* VN₄ (P-1): HSE (remark: not the ground state) theoretical bandgap 0.00 eV
* MnSnGe (I4mm), parallel spins: GGA-PBEsol volume per atom 17.1 Å3/atom
* HgLi₂AcBi₂ (P-3m1): SevenNet-0 (machine-learned potential) (remark: without LO-TO splitting) ω_max(Γ) 222 cm^-1
* ZrNbC (P-3m1): r2SCAN-L mean density of states in a window of roughly ±0.4 eV centred on EF 0.708 states/eV per atom
* Ti₃Pt₂NiGe₃ (P3m1): r2SCAN-L volume per atom 16.8 Å3/atom
* Fe₃Mo (Pm-3n), lattice fixed to that of CrFe₃: PET-OMat-S (machine-learned potential) GH 87.87 GPa, isotropic Young's modulus in the Voigt–Reuss–Hill (VRH) scheme 234.4 GPa, elastic stiffness constant C11 482.9 GPa, elastic stiffness constant C12 111.8 GPa, elastic stiffness constant C44 50.49 GPa, Poisson's ratio (Voigt–Reuss–Hill average) 0.334
* TaNbC₂ (P-3m1), 8 GPa: r²SCAN a-axis length 3.658 Å, cell length c 8.791 Å, ρ 9.709 g/cm^3, average nearest-neighbor distance 2.112 Å, shortest center-to-vertex distance in the C coordination polyhedron 2.112 Å, d_max from C to its first coordination shell 2.211 Å
* rhombohedral LaNiO₃, ε_biax = +1.5% in the (0001) plane: SevenNet-0 (machine-learned potential) volume per atom 11.9 Å3/atom [measured: unstrained LaNiO3 (R-3c): volume = 11.30 Å³/atom (diffraction)]